DFT results

Q: What does SCAN give for γ-CsPbI3 in Pnma?
A: The volume is 48 Å³/atom.
In experiments on it, the volume is 44.51 Å³/atom (295 K, diffraction).

Task: estimate the HSEsol result for spinel zinc chromite.
Answer: bulk modulus 215 GPa
When it is measured, the bulk modulus is 183.1 GPa (spinel).

Q: What does SCAN give for URu₂Si₂ in I4/mmm, No. 139?
A: The formation energy is -0.7 eV/atom.

Q: What does r2SCAN+rVV10 give for K<sub>2</sub>Mo<sub>3</sub>O<sub>10</sub> (potassium trimolybdate) in C2/c?
A: The formation energy is -2.2 eV/atom.

Q: What does HSEsol give for CeRhAs in Pnma?
A: The volume is 21 Å³/atom.
When it is measured, the volume is 19.92 Å³/atom (diffraction).

Q: What does r2SCAN+D4 give for SmNbO<sub>4</sub> (samarium niobate) in C2/c (remark: 4f levels left out)?
A: The calculated least direct gap is 4.31 eV.
Experiment gives SmNbO4 (C2/c) a band gap of 4.95 eV (monoclinic fergusonite, powder, UV-vis diffuse reflectance).

Task: estimate the PBEsol result for La<sub>2</sub>Zr<sub>2</sub>O<sub>7</sub> (lanthanum zirconate) in Fd-3m.
Answer: volume 14 Å³/atom
When it is measured, the volume is 14.35 Å³/atom (diffraction).

Q: What does optB86b-vdW give for BaMgF<sub>4</sub> (barium magnesium fluoride) in Cmc2<sub>1</sub>?
A: The elastic constant C33 is 97.0 GPa, the elastic constant C44 is 22.7 GPa and the elastic constant C66 is 31.7 GPa.